Calculated properties

La2RuAlO6 (I4/m); AM05 (remark: doubtful: it includes the strain energy of another functional's geometry); ΔEf: -2.71 eV/atom
Cd2PbSeTe2 (Imm2); PBEsol; ΔEf: -0.32 eV/atom
VNb2ScB4 (P1), P1 order with 59% unlike pairs; SevenNet-0 (machine-learned potential); ΔEf: -0.73 eV/atom
YLa5O9 (R3); LAK (remark: doubtful: it includes the strain energy of another functional's geometry); ΔEf: -3.80 eV/atom
ReGdO4Cl (P-1); PBE+U; ΔEf: -2.61 eV/atom
ordered Sn0.625Ge0.375O (Cm); rev-vdW-DF2; ΔEf: -1.26 eV/atom
Ti2AgLaO6 (P4/mmm); MACE-MPA-0 (machine-learned potential); ΔEf: -2.87 eV/atom
TiPtSi2 (Pmmm); r2SCAN; ΔEf: -0.55 eV/atom
K3Ta2NbO9 (P4/mmm); r2SCAN+D3(BJ)-ATM; ΔEf: -2.91 eV/atom
HfSn2S5Se (P3m1); PET-OMAD-S (machine-learned potential) (remark: doubtful: it includes the strain energy of another functional's geometry); ΔEf: -0.80 eV/atom
Sn3Si4Ge7 (R3m), R3m order with 14% unlike pairs; MACE-MPA-0 (machine-learned potential); ΔEf: 0.07 eV/atom
AlOs2Mo (Fm-3m); PBE; ΔEf: -0.09 eV/atom
Ti3NbSi2Ge2 (Pmmm); r2SCAN; ΔEf: -0.44 eV/atom
PbGeNAs (P3m1); PET-OMat-S (machine-learned potential); ΔEf: 0.21 eV/atom
rubidium iodide (RbI), sheet; PBEsol; ΔEf: -1.59 eV/atom
InGaSbAs (Cm); r2SCAN; ΔEf: -0.27 eV/atom
Ni3Co3P2As4 (Cm); MACE-MPA-0 (machine-learned potential); ΔEf: -0.35 eV/atom
KSnAs (P63mc); PET-OMat-S (machine-learned potential); ΔEf: -0.40 eV/atom
alpha-quartz SiO2 (P3221); r2SCAN (remark: doubtful: it includes the strain energy of another functional's geometry); ΔEf: -3.04 eV/atom; vs lab value: formation enthalpy -911.5 kJ/mol (low-temperature quartz, 298 K)
B3AsSb2 (I-4m2); PBE (remark: doubtful: it includes the strain energy of another functional's geometry); ΔEf: 0.28 eV/atom
Co3Cu3Al2 (R-3m); SevenNet-l3i5 (machine-learned potential); ΔEf: -0.18 eV/atom
MnCo (P-6m2); PBEsol; ΔEf: -0.03 eV/atom
tantalum diarsenide (TaAs2) (I4/mmm); LDA (remark: doubtful: it includes the strain energy of another functional's geometry); ΔEf: -0.31 eV/atom
ZrLi2TeO6 (R3); TPSS (remark: doubtful: it includes the strain energy of another functional's geometry); ΔEf: -2.16 eV/atom
ordered HgGaS0.5Se1.5, sheet; PET-OMAD-S (machine-learned potential); ΔEf: -0.12 eV/atom
ordered Hf0.5Zr0.5Se2 (P2_1/c); PET-MAD-S 1.6 (machine-learned potential); ΔEf: -1.44 eV/atom
Sr2LaBiO6 (P4/mmm); vdW-DF2; ΔEf: -2.43 eV/atom
In16Ni4Pt3Nd2 (Cmmm); PBE; ΔEf: -0.34 eV/atom
ZrTiO4 (Cmmm); WC; ΔEf: -3.42 eV/atom; vs lab value: ZrTiO4 (alloy, Pbcn): formation enthalpy -2024 kJ/mol, or -3.497 eV/atom (298 K, oxide-melt solution calorimetry)
Ga4As3F3 (C2); PET-MAD-S 1.6 (machine-learned potential); ΔEf: -1.13 eV/atom
CuAu-ordered InGaSb2 (P-4m2); PBEsol; ΔEf: -0.08 eV/atom
Ni2Si (I4/mmm); SevenNet-0 (machine-learned potential) (remark: doubtful); ΔEf: -0.42 eV/atom; vs lab value: Ni2Si (Pnma): formation enthalpy -139 kJ/mol